DFT results

- B1 F4 K1 Xe2 (space group I-4, no. 82): r2SCAN+rVV10 formation energy per atom -2.42 eV per atom
- Ag2 Nb1 O6 Ta1 (space group R3, no. 146): r2SCAN+rVV10 bulk modulus B 174 GPa
- LiCoSiO4 (space group C2): r2SCAN+U mass density 3.14 g/cm³, decomposition energy ΔEd (compound minus competing phases) 127 meV per atom
- Ni6GeO8 (space group Fm-3m): r2SCAN+U+rVV10 shear elastic modulus 104 GPa, modulus of elasticity 264 GPa
- HfP2O7 (space group P-1): PBE0 volume 14.5 Å^3/atom
- AuSbS2 (space group P3121): r2SCAN volume 24.1 Å^3/atom
- Bi2 O3 (space group Fd-3m, no. 227): r2SCAN+rVV10 volume 17.5 Å^3/atom [experiment: Bi2 O3 (P-421c): volume = 16.91 Å³/atom (diffraction)]
- Ga2 Ni1(110) (space group Fm-3m, no. 225), no spin: PBEsol γ_surf 1.37 J/m²
- Eu1 Mg1 O8 Si2 Sr2 (space group P2/c, no. 13), temperature: 300: r2SCAN 4ph scattering rate Γ_4ph normalised by the total rate for heat-carrying modes at 300 K (BTE with r2SCAN force constants) 19.3 %, cutoff MFP giving half of the total lattice thermal conductivity at 300 K by the BTE with the r2SCAN meta-GGA 2.1 nm
- N6 Ti2 Zn3 Zr1 (space group P31m, no. 157): r2SCANh volume 11.1 Å^3/atom
- ferroelectric LiNbO3 (space group R3c): r2SCAN, for one domain at 0 K magnitude of the longitudinal piezoelectric coefficient d33 along c 7.3 pC/N
- ordered GeTe0.75S0.25 (space group R3m, no. 160): r2SCAN+rVV10 volume 25.4 Å^3/atom
- Sc5O4 (space group P-3m1): r2SCAN bulk modulus B 152 GPa
- P1 Si1 (space group Pm, no. 6): r2SCAN magnetic moment per atom 0.00 μ_B/atom
- C1 Si2 W2 Y1(001) (space group P4/mmm, no. 123): r2SCAN E_vac − EF 3.51 eV
- Ag1 Au2 Na3 Se3 (space group C2/m, no. 12): r2SCANh volume 26.6 Å^3/atom